## NbS3TeTi in P3m1, on the lattice of TiReS3Te
PBE+D3(BJ) results
density of states within about 0.2 eV of the Fermi energy: 0.770 states/eV per atom

## GeSc2Se2Te2 in I-4m2
MACE-MPA-0 (machine-learned potential) results
volume per atom: 26.7 Å³ per atom

## Ba2CoWO6 in Fm-3m
WC results
net magnetization: 0.30 Bohr magnetons per atom
experiment: saturation moment per atom = 0.21 μB (in a saturating field, 1.6 K, pulsed-field magnetization)

## C3GeW4 in P-43m
GGA-PBEsol results
E_f: 0.55 eV/atom

## SSeSn2 in Amm2, -3% biaxial strain in the (001) plane
rev-vdW-DF2 results
cell length a: 4.068 angstrom
b-axis length: 4.061 angstrom
unit-cell edge length c: 11.78 angstrom
volumetric mass density: 5.949 g/cm³
⟨dNN⟩: 2.700 angstrom
minimum first-shell coordination distance d_min of Sn: 2.638 angstrom

## HfO8Ti2W in Pm, -4.5% uniaxial strain along [100], other dimensions held
r²SCAN results
⟨dNN⟩: 1.945 angstrom
minimum first-shell coordination distance d_min of W: 1.876 angstrom
first-shell W bond distance (max.): 2.024 angstrom

## Mo2NbTa in P2/m, +3.6% uniaxial strain along [100], other dimensions held
LDA (VWN) results
density of states within about 0.2 eV of the Fermi energy: 0.676 states/eV per atom
⟨vF⟩: 5.993 10⁵ m/s

## In3Ga5Se8, sheet
HSE06@PBE results
remark: doubtful
electron affinity: 3.48 eV

## Zr6NiTe2 in P-62m, +3.6% biaxial strain in the (0001) plane, other dimensions held
GGA-PBEsol results
⟨dNN⟩: 2.847 angstrom
minimum first-shell coordination distance d_min of Zr: 2.628 angstrom
first-shell Zr bond distance (max.): 3.363 angstrom

## zinc silicon nitride in R3m, at 5 GPa
PBE0@PBE results
computed smallest direct gap: 3.106 eV

## layered LiNiO2 in R-3m, +0.75% biaxial strain in the (0001) plane
PW91 results
net magnetization: 0.25 Bohr magnetons per atom

## HfO8Ti2V in P2
GGA-PBEsol results
volume per atom: 11.8 Å³ per atom

## B2 ruthenium aluminide in Pm-3m
LAK results
density of states within about 0.2 eV of the Fermi energy: 0.786 states/eV per atom
⟨vF⟩: 5.637 10⁵ m/s

## Fe2SSe in P4mm
r²SCAN results
remark: doubtful: it includes the strain energy of another functional's geometry
E_f: -0.16 eV/atom

## MoSTe in R3m, +3.6% biaxial strain in the (0001) plane, other dimensions held
GW (G0W0@PBEsol) results
computed bandgap: 0.50 eV

## PdCdInZn in P4mm
GGA-PBE results
computed bandgap: 0.00 eV

## Ca3FeN3 in P63/m
GGA-PBEsol results
volume per atom: 15.4 Å³ per atom

## GaSb2Sc in P3m1
LDA results
remark: doubtful
hole conductivity effective mass (directional harmonic mean): 0.235 m_0

## zirconium titanate in I-4m2, +1% biaxial strain in the (001) plane
HSE results
computed smallest direct gap: 4.095 eV
experiment: unstrained ZrTiO4 (alloy, Pbcn): band gap = 3.65 eV (diffuse reflectance at room temperature)

## Ba3W2O9 in R-3c
LDA results
hole conductivity effective mass (directional harmonic mean): 3.284 m_0

## NbS8VW in Cm, at 1 GPa
LDA results
volume per atom: 24.1 Å³ per atom

## platinum
GGA-PBE results
C44: 62.19 GPa
νH: 0.399
polycrystalline longitudinal sound velocity: 3.936 km/s
speed of sound (shear waves, polycrystal): 1.613 km/s
elastic-constant Debye temperature TD: 217.3 K
experiment: C44 = 77 GPa (extrapolated to 0 K), Poisson's ratio = 0.397 (fcc, 298 K, annealed), longitudinal speed of sound = 3.96 km/s (298 K), transverse speed of sound = 1730 m/s (293 K), Debye temperature = 225 K

## GaInPSb in Pmm2
GGA-PBE results
remark: without LO-TO splitting
maximum zone-center phonon frequency (no LO-TO splitting): 288 cm-1

## sodium bismuth fluoride in R-3m
LDA results
computed smallest direct gap: 4.444 eV